First-principles data

4H-AlN in P63mc by r2SCAN+rVV10 -> mean atomic volume 10.4 A^3/atom
ordered Ga1.25Al1.75O4 in P6_3/mmc by r2SCAN -> mean atomic volume 10.7 A^3/atom
CsCl-type LiHg in Pm-3m by r2SCAN+rVV10 -> mean atomic volume 17.4 A^3/atom [observed: volume = 17.76 Å³/atom (diffraction)]
Ba6PdPt2 in P-3m1 by r2SCAN+rVV10 -> mean atomic volume 44.5 A^3/atom
CrGe2 in I4/mmm, spin-unpolarized by r2SCAN -> mean atomic volume 13.6 A^3/atom
trimagnesium diantimonide in I-42d by r2SCAN -> mean atomic volume 29.5 A^3/atom [observed: Mg3Sb2 (P-3m1): volume = 26.18 Å³/atom (diffraction)]
Zr3Mo3SiC5 in R3m by r2SCAN -> mean atomic volume 12.3 A^3/atom
MgGaSiN3 in Cc by r2SCAN -> mean atomic volume 10.9 A^3/atom
AlSiS3 in R-3 by r2SCAN+rVV10 -> mean atomic volume 19.2 A^3/atom
NiCr2O7 in P21/c by r2SCAN+U -> mean atomic volume 14.6 A^3/atom
ammonium chloride in P-43m by rev-vdW-DF2 -> mean atomic volume 9.3 A^3/atom
Ca3InO2 in P6_3/mmc by r2SCAN -> mean atomic volume 18.6 A^3/atom